Calculated properties

Formula	Space group	Functional	Enthalpy of formation [eV/atom]	observed
NbIn8S	P-3m1	r2SCAN	-0.18	-
hafnium(III) nitride	P6_3/mmc	r2SCAN	-1.87	HfN (B1, Fm-3m): formation enthalpy -88.2 kcal/mol (298 K)
C15 GdFe2	Fd-3m	r2SCAN	0.00	formation enthalpy -35 kJ/mol (at 298 K, by solution calorimetry)
CsAu3Se2	P-3m1	HSE06	-0.56	-
Mn2Co4GaSb	P4/mmm	r2SCAN	-0.20	-
LaCeTeF4	R3m	r2SCAN+U	-3.89	-
PbTiBr6	R-3	r2SCAN+rVV10	-1.16	-
lead palladium oxide	Imma	r2SCAN	-0.93	-
Co2MnWO6	R3	r2SCAN+U	-1.80	-
Ti2Ta	P-3m1	PBE	0.08	-
CsK2MnH6	I4/mmm	r2SCAN	-0.19	-
tritellurium dichloride	P2_1/c	r2SCAN+D4	-0.37	formation enthalpy -154 kJ/mol, or -0.319 eV/atom (298 K, e.m.f. of galvanic cells)
EuOs4B4	P42/n	PBE	-0.32	-
CsPb2Br5	Cmmm	r2SCAN+rVV10	-1.28	-
nickel cyanamide	R-3m	r2SCAN+rVV10	0.01	-
LaNiBN	P4/nmm	PBE	-0.94	-